Calculated properties

[PET-OMat-S (machine-learned potential)] Si5CSn4 (space group R3m): volume = 24.0 Å³/atom
[DFT (PBEsol)] Ti4CoHg (space group P4/mmm): net magnetization = 0.05 Bohr magnetons per atom
[DFT (PBEsol)] AgAlTe2 (space group I-42d): theoretical Eg = 1.09 eV [lab value: band gap = 2.27 eV (300 K, room-temperature measurement quoted from Tell et al.)]
[r2SCAN meta-GGA] MgV2ZrO6 (space group R3), AFM stacking of FM (10-10) layers: net magnetization = 0.00 Bohr magnetons per atom
[MACE-MPA-0 (machine-learned potential)] Ba3Sr2CaPd3Ag3 (space group C2), -2% biaxial strain parallel to (100): strain energy per atom = 4.624 meV atom⁻¹, mean in-plane stress σ∥ (positive = tensile) = -1.223 GPa
[r2SCAN+rVV10] Nb2WMo5 (space group Imm2): average DOS within approximately ±0.2 eV of the Fermi level = 0.448 states/eV per atom
[r2SCAN meta-GGA] CdPd5Zn2 (space group P4/mmm): volume = 15.1 Å³/atom
[SevenNet-l3i5 (machine-learned potential)] Lu4NO3 (space group Pm-3m): longitudinal wave velocity of the polycrystalline aggregate = 5.043 km/s, isotropic aggregate VS = 2.503 km/s, Debye characteristic temperature from elastic data = 357.8 K